InGa3AlAs5 [Imm2]
functional: HSEsol
calculated direct band gap: 0.917 eV

CsMgF3 [Pm-3m], +3% uniaxial strain along [111], other dimensions held
functional: PBEsol
energy difference ΔE with respect to the unstrained lattice: 4.636 meV/atom
σ_uniaxial (tensile > 0): 3.810 GPa

tetragonal niobium arsenide (NbAs) [I4₁md], [100] axis strained uniaxially by -1.5%
functional: PBE
average volume per atom: 17.9 Å3/atom
observed: unstrained NbAs (I41md): volume 17.39 Å³/atom (diffraction)

B2 NiGa [Pm3̄m]
functional: r2SCAN
average DOS within approximately ±0.2 eV of the Fermi level: 0.410 states/eV per atom
avg. Fermi velocity vF: 7.598 10⁵ m/s

tetragonal LiAg₃ [I4/mmm]
functional: LDA
average volume per atom: 15.3 Å3/atom

orthorhombic Gd₃CuSi₂ [Pnma]
functional: PBE+U
calculated gap between occupied and unoccupied bands at the sampled k-points (may overestimate the band gap, reported as 0 below 0.1 eV): 0.00 eV

cubic Sr₂FeBiO₆ [Fm3̄m]
functional: LAK
remark: not the ground state
magnetic moment per atom: 0.50 μB/atom

monoclinic Mg₃CdHg₂Te₆ [Pm]
functional: PBE
effective mass of electrons: 0.05 mₑ